GGA-PBE run on TiO₂-II finished: theoretical smallest direct gap = 2.621 eV [experiment: TiO2 (anatase, I41/amd): smallest direct gap 3.98 eV (experiment quoted from earlier work)]
GGA-PBEsol run on rock-salt NbC (001) (Fm3̄m), 4.4 Å slab finished: work function = 3.40 eV [experiment: NbC (Fm-3m): work function 3.8 eV]
GGA-PBEsol run on trigonal ordered Cd₀.₅Hg₀.₅Te (112̄0) (P3m1), 6.9 Å slab finished: ionization potential = 5.31 eV
GGA-PBEsol run on tetragonal SnTi₂N₃Br (110) (P4/mmm), 4.3 Å slab finished: theoretical band gap = 0.40 eV
DFT-LDA run on PbSiCSn (Cm) finished: volume = 21.4 Å³ per atom
PET-MAD-S 1.6 (machine-learned potential) run on Hf3ZrNbC3N2 (Imm2) finished: bulk modulus = 227 GPa
GGA-PBEsol run on monoclinic ordered In₀.₂₅Ga₀.₅Al₀.₂₅P (010) (Cm), 3.9 Å slab finished: ionization potential = 5.79 eV
DFT-LDA run on rhombohedral WSSe (R3m), free-standing 2D crystal, 4 ML (remark: doubtful) finished: ionization potential = 3.59 eV